Simulation summary

the study of a defect (r2SCAN, against HSE06's band edges) run on Zn2SiO4 in R-3, Co on Zn's site finished: ΔEf of the defect at midgap under optimal growth conditions for its formation = 0.13 eV
r²SCAN run on FeNiB in Fmmm finished: modulus of elasticity in shear = 117 GPa, E-modulus = 302 GPa
HSE06 run on LiLu2CuSe4 in P2/m finished: calculated minimum direct band gap = 2.25 eV, calculated band-gap energy (incl. SOC) = 1.83 eV
r²SCAN run on zinc orthoperiodate (Zn5I2O12) in Pn-3, (100) slab (remark: may be polar) finished: surface energy = 1.28 J/m2
r2SCAN+rVV10 run on TbMgRhIn3 in Pmma finished: elongation of the equilibrium crystal habit = 1.04, particle flatness (Wulff model) = 1.02, Wulff area fraction of the main facet family = 43 %, average surface energy of the equilibrium crystal shape = 1.28 J/m2, formation energy at a particle size of 5 nm = -0.385 eV atom⁻¹, sphericity of the Wulff shape = 0.95
r²SCAN run on Lu2SiO4(O2) in C2/c finished: mass density = 7.20 g/cm³, E_coh per atom = 6.49 eV atom⁻¹
r2SCAN+rVV10 run on LiAgSiS3 in Cc finished: modulus of elasticity in shear = 16 GPa, E-modulus = 45 GPa
r²SCAN run on Ho3Pt2 in P4/mbm, (001) surface finished: vacuum work function = 2.91 eV
r²SCAN run on Tl2Ca4Te5 in P-3m1 finished: formation enthalpy = -1.49 eV atom⁻¹
r²SCAN run on Sc2NiCu3 in R-3m finished: mean atomic volume = 14.4 Å³ per atom
r2SCAN+U run on Al3UMo4O20 in P1 finished: net spin moment = 0.00 μB per atom
r²SCAN run on antifluorite Li2S in Fm-3m, (331) surface finished: surface energy = 0.53 J/m2
r²SCAN run on Nb2Al2C in P-3m1 finished: net spin moment = 0.00 μB per atom
r2SCAN+U, for its lowest face run on MnTi3O8 in C2/m finished: γs = 0.46 J/m2, surface IP = 8.05 eV
r²SCAN run on AgCuO2 in P6_3/mmc, NM calculation finished: formation enthalpy = -0.41 eV atom⁻¹
r²SCAN run on (100)-oriented UZr3C4 surface in I4_132 finished: ΔE_ads of undissociated NH3 at the r²SCAN level = -0.83 eV
r²SCAN run on Ho3Pt in Pnma finished: formation enthalpy = -0.81 eV atom⁻¹
r²SCAN run on Ta3In3C2 in P-3m1 finished: formation enthalpy = -0.40 eV atom⁻¹
r²SCAN run on La6Th2Ru13Os3 in R-3m finished: calculated energy band gap = 0.00 eV
r²SCAN run on Cu21W11Se2S42 in C2 finished: mass density = 4.70 g/cm³, formation energy with respect to competing phases = 25 meV per atom, E_coh per atom = 4.46 eV atom⁻¹, DOS(EF) = 0.21 per eV per atom
r2SCAN+rVV10 run on PbBi15Mg8Te32 in Cm finished: mass density = 6.97 g/cm³, formation energy with respect to competing phases = 18 meV per atom, E_coh per atom = 2.90 eV atom⁻¹, DOS(EF) = 0.13 per eV per atom
HSE06 run on InGaS3 in R3m finished: calculated energy band gap = 2.02 eV [lab value: InGaS3 (P61): band gap 2.73 eV (imaging spectroscopic ellipsometry)]
the study of adsorption in HSE06+D4 (starting from r2SCAN's structures) run on Hf2AuB3 in P-3m1, (0001) surface finished: E_ads(H) from HSE06+D4 = 0.05 eV, adsorption energy E_ads of CO calculated using HSE06 with the D4 dispersion correction = -0.61 eV, HSE06+D4 adsorption energy difference ΔE_H* − ΔE_CO* = 0.65 eV
revTPSS run on Sc4Zr2Nb4GeC8 in P2/m finished: net spin moment = 0.00 μB per atom